Calculated properties

In the lab, SnO2 (P42/mnm) at ambient pressure shows a volume of 11.91 Å³/atom (diffraction). With PBEsol, we obtain for stannic oxide (space group No. 180) (at 6 GPa) an atomic volume of 18.5 Å^3/atom.
When AlCr2B2 (Cmmm) is measured, a = 2.939, b = 11.06, c = 2.971 Å (powder X-ray diffraction, on the paper's own axes). Calculations on AlCr2B2 MAB phase with PBEsol yield a mass density of 5.464 g/cm³, a mean nearest-neighbour (NN) spacing of 2.012 Å, a lattice parameter along the a axis of 2.905 Å, a lattice parameter b of 10.99 Å, a unit-cell parameter c of 2.906 Å and an average distance from the Cr site to its 6 nearest neighbors of 2.155 Å.
With PET-OMat-S (machine-learned potential), we obtain for CoIr3 (space group No. 65) (+2.25% biaxial strain in the (001) plane, other dimensions held) an elastic strain energy of 25.01 meV per atom and an average in-plane stress (tensile positive) of 12.61 GPa.
With PBE0@PBE, we obtain for BiLiCs2Br6 (space group No. 225) (-1% uniaxial strain along [111]) a calculated lowest direct bandgap of 4.798 eV.
As measured, AlCu2Ti (Fm-3m) has a volume of 13.66 Å³/atom (diffraction). With RPBE, we obtain for AlCu2Ti (space group No. 123) an atomic volume of 14.5 Å^3/atom.
Calculations on ZrGe3O8 (space group C222) (on the lattice of ZrTi3O8) with LDA yield a calculated lowest direct bandgap of 1.787 eV.
With PBE+D3(BJ), we obtain for BiSbTe3 (space group No. 160) (+1.5% uniaxial strain along [1-100]) an elastic strain energy of 1.121 meV per atom and a longitudinal stress in uniaxial tension (+) or compression (−) of 0.739 GPa.
Calculations on ordered In0.5Sc0.5N (space group No. 156) with PBEsol yield a compression modulus of 139 GPa.
With MACE-MPA-0 (machine-learned potential), we obtain for bunsenite (nickel monoxide) (+1.2% biaxial strain in the (001) plane) (remark: not the ground state) an elastic strain energy of 3.275 meV per atom and an average in-plane stress (tensile positive) of 4.483 GPa.
Calculations on Ga2CaP2 (space group No. 194) (at 3 GPa) with PET-OMAD-S (machine-learned potential) yield a lowest q = 0 optical phonon frequency ν_opt (minus sign if imaginary) of 55.79 cm-1.
Calculations on Mn2LiN2F2 (space group No. 8) (+1% biaxial strain in the (001) plane) with PBE (remark: not the ground state) yield a magnetic moment of 1.00 μB/atom.
With PET-OMat-S (machine-learned potential), we obtain for SnGeSi2O8 (space group No. 1) (+1.5% biaxial strain in the (001) plane) an atomic volume of 17.6 Å^3/atom.
Calculations on NaLaTi2O6 (space group P4/mmm) with HSEsol yield a calculated lowest direct bandgap of 3.639 eV.
With TPSS, we obtain for M'-yttrium tantalate (+1% biaxial strain in the (100) plane) (remark: doubtful: the k-points may have missed a band edge, or a crossing of bands) a conduction-band effective mass of 1.72 m_0.
With MACE-MPA-0 (machine-learned potential), we obtain for Pd2PBr (space group No. 187) (remark: doubtful: it includes the strain energy of another functional's geometry) a ΔH_f of 0.05 eV atom⁻¹.
Calculations on SnGe3Si2N8 (space group No. 6) (+1.2% biaxial strain in the (001) plane) with SevenNet-l3i5 (machine-learned potential) yield an atomic volume of 12.8 Å^3/atom.